DFT results

As2Se3 (#12), -3% [100] uniaxial strain by r2SCAN+D3(BJ) => cell length a 13.22 Å, b-axis length 3.739 Å, lattice constant c 9.531 Å, mass density 5.474 g/cm³, nearest-neighbor distance averaged over all atoms 2.484 Å, distance from arsenic to the closest atom in its first coordination shell 2.414 Å [observed: As2Se3 (C2/m): a = 13.37, b = 3.73, c = 9.31 Å (powder, diffraction, on the paper's own axes); unstrained As2Se3 (amorphous): density = 4.63 g/cm³]
AuV (#129), with the lattice vectors of TiAu by HISS => net magnetization 1.36 μB per atom
GeZr2TiO8 (#35) by hybrid DFT (HSE06) => ΔEf -2.94 eV atom⁻¹
Cd5SSe4 (#82) by HISS => atomic volume 27.8 Å3/atom
Ag2Au3 (#12), -1.2% equibiaxial strain in (001) by DFT (PBEsol) => near-Fermi-level density of states (DOS, window half-width ≈ 0.2 eV) 0.273 states/eV per atom, E(ε) − E(0) 1.948 meV per atom, mean in-plane stress (negative in compression) -1.483 GPa
InAuNiPd (#47) by DFT (r2SCAN) => atomic volume 15.6 Å3/atom
TiNbVW (F-43m), at 6 GPa by DFT (r2SCAN) => atomic volume 15.4 Å3/atom
WSeTe (Pm) by r2SCAN+D3(BJ) => atomic volume 23.5 Å3/atom